First-principles data

## CuCo2Ru (C2/m, no. 12), +2.4% uniaxial deformation along [010]
SevenNet-0 (machine-learned potential) results
remark: not the ground state
volume: 12.1 Å³ per atom

## Sn5CdO6 (Cm, no. 8), +1.5% uniaxial deformation along [100]
MACE-MPA-0+D3(BJ) (machine-learned potential) results
volume: 18.1 Å³ per atom

## stannite SnZnCu2Se4
MACE-MPA-0 (machine-learned potential) results
volume: 23.9 Å³ per atom
measured: volume = 22.93 Å³/atom (diffraction)

## NbCrN2 (R-3m, no. 166)
PET-OMat-S (machine-learned potential) results
volume: 9.8 Å³ per atom

## ZrCu (Cmcm, no. 63), +2% uniaxial deformation along [001]
PBEsol results
volume: 17.0 Å³ per atom

## Mg4As2O9 (P-3c1, no. 165)
PET-OMAD-S (machine-learned potential) results
volume: 10.0 Å³ per atom

## Mo2ReNbS8 (P-6m2, no. 187)
rVV10 results
volume: 18.9 Å³ per atom

## V2TiHfO8 (P2, no. 3)
PET-OMat-S (machine-learned potential) results
volume: 12.2 Å³ per atom

## Ni6FeMn (P4/mmm, no. 123), biaxially strained by -0.8% in the (001) plane
PBE results
volume: 11.2 Å³ per atom

## Ni6MoSi6 (P6/mmm)
MACE-MPA-0 (machine-learned potential) results
volume: 11.7 Å³ per atom

## Al3GaIn2P6 (P-4m2, no. 115), biaxially strained by -3% in the (110) plane
PET-OMat-S (machine-learned potential) results
volume: 21.8 Å³ per atom

## Zr3Ag4Ge2 (P-62m), -1% biaxial strain in the (0001) plane
LDA results
volume: 17.5 Å³ per atom

## Ge2SSe (Pm, no. 6), biaxially strained by +1% in the (001) plane
LDA results
volume: 20.8 Å³ per atom

## orthorhombic ZnSiN2, biaxially strained by -0.5% in the (001) plane
PBEsol results
volume: 10.2 Å³ per atom

## CeLaH6 (R-3m, no. 166), biaxially strained by -3.6% in the (11-20) plane
PET-OMat-S (machine-learned potential) results
volume: 10.0 Å³ per atom

## WMoN2 (P3m1), -2% biaxial strain in the (0001) plane
PET-OMat-S (machine-learned potential) results
volume: 9.9 Å³ per atom

## B2 AlRu (Pm-3m, no. 221), -1% uniaxial deformation along [111]
PBE results
volume: 13.5 Å³ per atom
measured: unstrained AlRu (Pm-3m): volume = 13.39 Å³/atom (diffraction)

## Ba3O2Se (I4/mmm, no. 139)
MACE-MPA-0 (machine-learned potential) results
volume: 28.1 Å³ per atom

## CaF2-type CoSi2, biaxially strained by -1% in the (001) plane
vdW-DF results
volume: 13.4 Å³ per atom
measured: unstrained CoSi2 (Fm-3m): volume = 12.87 Å³/atom (diffraction)

## TlCu2Se2 (I4/mmm, no. 139), biaxially strained by -2.4% in the (100) plane
PBE results
volume: 21.3 Å³ per atom

## B2CS (R3m, no. 160), biaxially strained by -2.4% in the (11-20) plane
PBEsol results
volume: 8.6 Å³ per atom

## AgYSTe (Pmm2, no. 25)
PET-OMat-S+D3(BJ) (machine-learned potential) results
volume: 24.6 Å³ per atom

## Sc2LiNaS4 (P4/mmm, no. 123)
rev-vdW-DF2 results
volume: 18.2 Å³ per atom

## Nb2ZrHfO8 (Pm, no. 6), -1.5% uniaxial deformation along [001]
PBEsol results
volume: 10.9 Å³ per atom

## InGa2AlO6 (R3), R3 order with 46% unlike pairs
PBE results
volume: 10.5 Å³ per atom

## NbTaC2 (P-6, no. 174), +2.25% uniaxial deformation along [0001]
PET-OMat-S (machine-learned potential) results
volume: 12.5 Å³ per atom

## ReTiNb2 (P2/m, no. 10)
MACE-MPA-0 (machine-learned potential) results
volume: 16.8 Å³ per atom

## FeZnO2 (Pmmm, no. 47)
PET-OMat-S (machine-learned potential) results
remark: doubtful
volume: 10.5 Å³ per atom

## Ge3Si (P-3m1, no. 164)
PET-MAD-S 1.6 (machine-learned potential) results
volume: 22.1 Å³ per atom

## Pb7SeTe6 (C2/m, no. 12), biaxially strained by -0.8% in the (001) plane
GFN1-xTB (tight binding) results
volume: 29.2 Å³ per atom

## BiNb6Sb (Pm-3, no. 200), biaxially strained by -1% in the (001) plane
PBEsol results
volume: 18.0 Å³ per atom

## GaBN2 (Pmm2), at 3 GPa
rev-vdW-DF2 results
volume: 10.6 Å³ per atom